Calculated properties

formula  space group  method  result  lab value
La7RuBr12  R-3  r²SCAN+rVV10  mean atomic volume 34.6 Å³/atom  -
LaF₃  P6₃cm, #185  r2SCAN meta-GGA  V_zz(La) 4.25 ×10²¹ V/m²; EFG asymmetry parameter η at the La site 0.91; La quadrupolar coupling magnitude 21.2 MHz; highest NQR transition frequency for La 4.13 MHz  LaF3 (P-3c1): field gradient asymmetry 0.82 (for La, by nuclear magnetic resonance, on a powder), quadrupole coupling 15.9 MHz (for La, for ¹³⁹La, by nuclear magnetic resonance, on a powder)
Fe10O9F11  P1  r²SCAN+U  magnetic moment per atom 0.03 Bohr magnetons per atom  -
RbVO2(SO4)  P212121  r2SCAN meta-GGA  rigidity modulus 10.8 GPa; elastic modulus 28.5 GPa; Poisson's ratio (μ) 0.33; crystal density 3.25 g cm⁻³; bulk modulus −V(∂P/∂V) 26.5 GPa; universal anisotropy 2.3  -
Ti5Ir6Al  Immm  r2SCAN meta-GGA  mean atoms-in-molecules (AIM) charge on Ti 1.54 e; mean atoms-in-molecules (AIM) charge on Ir -1.65 e; mean atoms-in-molecules (AIM) charge on Al 2.17 e  -
LiBH4  Ama2  r2SCAN meta-GGA  VB1–VB2 splitting 0.08 eV  -
GdLuS3  Cmcm  r2SCAN meta-GGA  NN Lu–S separation 2.61 Å; NN Gd–S separation 2.73 Å  -
KAgBeF₅  C2/c, #15  r2SCAN meta-GGA  magnetic moment per atom 0.00 Bohr magnetons per atom  -
Yb₃Ga₈  Immm, #71  r2SCAN meta-GGA  mean Bader basin volume V_Bader of Yb 17.5 Å3; mean Bader basin volume V_Bader of Ga 21.2 Å3  -
ScZrCSe  P-3m1, #164  r2SCAN meta-GGA  interband imaginary permittivity ε″ at 3 eV 9.5; interband imaginary permittivity ε″ at 5 eV 9.8  -
CsRb2IrBr6  Pmmn  r²SCAN+rVV10  Br 4p PDOS per atom integrated over occupied states 5.5; bromine 4p band centre (filled states only, valence band top at zero) -2.34 eV  -
Tl₂Te₃O₇  P-1, #2  r²SCAN with spin–orbit coupling  spin splitting of the valence band 0.00 meV; spin-splitting parameter α of the valence band 0.00 eV Å; conduction band spin-splitting energy 0.00 meV; linear spin-splitting coefficient of the conduction band 0.00 eV Å  -